First-principles data

When sodalite-type Ca4Al6WO16 [I-43m] is calculated with HSE06, corrected for spin-orbit coupling, the calculated direct band gap is 5.54 eV.
In the lab, SrBi2Nb2O9 (Cmc21) shows a band gap of 3.43 eV (powder, UV-visible absorption edge). When SrBi2Nb2O9 [Cmc21] (on the r2SCAN structure) is calculated with LC-ωPBE, the calculated direct band gap is 8.73 eV.
In the lab, Mg3Al2Si3O12 (Ia-3d) shows a band gap of 8.7 eV (pyrope, 300 K, normal-incidence specular reflectance). We ran vdW-DF2 on Mg3Al2Si3O12 garnet and found that its calculated direct band gap is 4.96 eV.
When PrAlO3 [R-3c] is calculated with HSE06+D3 (remark: 4f levels left out), the calculated direct band gap is 5.55 eV.
Measurements on As2S3 (phase not stated) find a smallest direct gap of 2.9 eV (single crystal, 10 K, strong direct-transition edge, optical absorption). We ran G0W0@r2SCAN on orpiment (arsenious sulfide) (based on the r²SCAN-rVV10 crystal structure) and found that its calculated direct band gap is 3.22 eV.
As measured, Cu2CdSiS4 (Pmn21) has a band gap of 2.45 eV (orthorhombic). When Cu2CdSiS4 [Pmn21] (on the r2SCAN structure) is calculated with DD-r2SCANH with spin-orbit coupling, the calculated direct band gap is 2.51 eV.
In the lab, CuAlSe2 (I-42d) shows a band gap of 2.6 eV. We ran DD-RSH-CAM with spin-orbit coupling on chalcopyrite copper aluminum selenide (geometry: r2SCAN) and found that its calculated direct band gap is 2.97 eV.
We ran r2SCAN0 on rock-salt vanadium(II) oxide (at the r2SCAN+U geometry) and found that its calculated direct band gap is 5.10 eV.
In experiments on CsBr (Pm-3m), the band gap is 7.3 eV. We ran r2SCAN with spin-orbit coupling on CsCl-type caesium bromide [Pm-3m] (based on the r²SCAN-rVV10 crystal structure) and found that its calculated direct band gap is 5.20 eV.
In experiments on BiTeI (P-3m1), the band gap is 0.38 eV. When BiTeI [P3m1] (on the r2SCAN+rVV10 structure) is calculated with QSGW, the calculated direct band gap is 2.06 eV.
Measurements on GeS (Pnma) find a smallest direct gap of 1.6 eV (single crystal, room-temperature absorption). When orthorhombic germanium(II) sulfide is calculated with HSE06+D3 (remark: D3 may have made this false), the calculated direct band gap is 1.77 eV.
We ran PBE0 on gadolinium scandium oxide [Pnma] (geometry: r2SCAN) and found that its calculated direct band gap is 6.95 eV.
When caesium antimony iodide [P-3m1] is calculated with r2SCANh, the calculated direct band gap is 2.07 eV.
When ZnBr2 [I41/acd] is calculated with DFT-HSE06 (remark: it relaxed far from the starting structure), the calculated direct band gap is 4.86 eV.
Measurements on CeO2 (Fm-3m) find a smallest direct gap of 3.27 eV (cubic fluorite, powder, UV-vis absorption). We ran DFT-HSE06 on ceria (ceric oxide) [Fm-3m] and found that its calculated direct band gap is 3.78 eV.
When Sr2(VO)3(SeO3)5 [Pnma] is calculated with r2SCANh, the calculated direct band gap is 3.26 eV.
When RbY(TeO3)2 [Pnma] (geometry: r2SCAN) is calculated with G0W0@r2SCAN, the calculated direct band gap is 5.37 eV.
In the lab, SrTa2O6 (Pnma) shows a band gap of 4.4 eV (orthorhombic). We ran HSE06 with spin-orbit coupling on SrTa2O6 [Pnma] (on the r2SCAN structure) and found that its calculated direct band gap is 4.84 eV.
Measurements on CuGaTe2 (I-42d) find a band gap of 1.24 eV (chalcopyrite). We ran B3LYP on chalcopyrite CuGaTe2 [I-42d] (on the r2SCAN+rVV10 structure) and found that its calculated direct band gap is 1.57 eV.
In experiments on Cu2CdSnSe4 (I-42m), the band gap is 0.89 eV. We ran PBE0 on stannite-type copper cadmium tin selenide and found that its calculated direct band gap is 1.30 eV.
Measurements on CdF2 (Fm-3m) find a smallest direct gap of 8.7 eV. We ran vdW-DF3-opt2 on cubic cadmium difluoride and found that its calculated direct band gap is 3.41 eV.
Experimentally, BiOI (P4/nmm) has a smallest direct gap of 1.94 eV (298 K, optical absorption). When matlockite-type bismuth(III) oxyiodide is calculated with RPBE (remark: it relaxed far from the starting structure), the calculated direct band gap is 1.86 eV.
Measurements on KTaO3 (Pm-3m) find a smallest direct gap of 4.35 eV (single crystal, spectroscopic ellipsometry). We ran PBE0 on cubic potassium metatantalate (geometry: r2SCAN) and found that its calculated direct band gap is 4.96 eV.
We ran BEEF-vdW on BaV2O6·H2O [P212121] and found that its calculated direct band gap is 3.18 eV.